In₂GeI₄ (C2/m, #12) by PBEsol => conduction-band effective mass 0.18 mₑ
polar orthorhombic hafnium oxide (Pca2₁, #29) by r2SCAN => unit-cell edge length a 5.222 Å, lattice constant b 5.008 Å, lattice parameter c 5.037 Å, calculated density 10.61 g cm⁻³, average nearest-neighbor distance ⟨dNN⟩ 2.052 Å, minimum first-shell distance around O 2.025 Å; vs measured: HfO2 (phase not stated): density = 10.108 g/cm³ (X-ray diffraction)
MgYSn₂ (I4/mmm, #139) by PET-OMat-S (machine-learned potential) => elastic tensor component C44 29.64 GPa, ν (Hill average) 0.263, isotropic aggregate VP 4.024 km s⁻¹, transverse wave speed cT in a polycrystalline solid 2.282 km s⁻¹, θD from elastic constants 258.9 K
InAl₂N₃ (I-4m2, #119), uniaxial strain ∥ [110]: -3% by DD-r²SCANH => calculated bandgap energy 3.39 eV
PbAt₂ (Cmc2₁, #36) by BEEF-vdW => atomic volume 51.4 Å3/atom
Rh₃Pd (I4/mmm, #139) by BEEF-vdW => product of resistivity and electron mean free path in the ab plane 4.421 10⁻¹⁶ Ω m², ρλ figure of merit for c-axis transport 6.079 10⁻¹⁶ Ω m²
MgZr₂Zn (P4mm, #99) by WC => atomic volume 19.9 Å3/atom
WMoS₄ (Amm2, #38) by HSE12s+SOC => calculated minimum direct band gap 1.838 eV; vs measured: WMoS4 (alloy, P63/mmc): smallest direct gap = 1.85 eV (photoluminescence)
CdHg₅S₂Se₄ (P1, #1) by PET-MAD-S 1.6 (machine-learned potential) (remark: without LO-TO splitting) => ω_max(Γ) 257 cm⁻¹
Mg₆HgO₇ (I4/mmm, #139) by r2SCAN => calculated density 5.239 g cm⁻³, average nearest-neighbor distance ⟨dNN⟩ 2.076 Å, unit-cell edge length a 3.064 Å, lattice parameter c 30.96 Å, average Hg-site bond length (6 nearest neighbors) 2.309 Å
ZrHf₂B₆ (P6/mmm, #191) by WC => density of electronic states g(E) within roughly 0.2 eV on either side of the Fermi level 0.096 states/eV per atom
Li2SnGeTe4 (Fmm2) by r2SCAN => E_form -0.50 eV per atom
KYSeS (C2/m, #12) by r2SCAN => mean interatomic distance between sulfur and its 3 nearest neighbouring atoms 2.781 Å, mean interatomic distance between selenium and its 3 nearest neighbouring atoms 2.874 Å
MgCdZn₂S₄ (P-42m, #111), +1% (001) biaxial strain by LDA => E(ε) − E(0) 0.901 meV per atom, mean in-plane normal stress in the tension-positive convention 0.697 GPa
Mg₂Pd₂Zn (Immm, #71) by PBEsol => θD from elastic constants 298.3 K
Ba₂HfOS₃ (Immm, #71) by LAK => atomic volume 24.8 Å3/atom
WZrMo₂S₈ (P-6m2, #187) by vdW-DF2 => calculated bandgap energy 0.00 eV
FeNi₂Te₄ (C2/m, #12), +2% (001) biaxial strain by r2SCAN => lowest optical phonon frequency at Γ (imaginary shown as negative) 53.28 cm⁻¹
TiNi₂Al (I4/mmm, #139) by MACE-MPA-0 (machine-learned potential) => atomic volume 12.7 Å3/atom
BaIn₂Sb (P4mm, #99) by PET-OMat-S (machine-learned potential) => E_form -0.51 eV per atom
Ag₃AuS₂ (R32, #155) by PBEsol => harmonic mean of the directional hole effective masses 0.823 mₑ, Voigt–Reuss–Hill shear modulus 5.92 GPa, VRH Young's modulus 17.16 GPa, elastic tensor component C11 81.63 GPa, elastic tensor component C12 63.94 GPa
CoIr₃Sb₄TeSe₃ (R3, #146) by PBEsol => E_form -0.39 eV per atom
nickel metasilicate (R-3, #148) by HSEsol => net spin moment 0.40 μ_B/atom
cubic indium nitride by r²SCANh => calculated bandgap energy 0.42 eV; vs measured: band gap = 0.61 eV (zincblende, direct)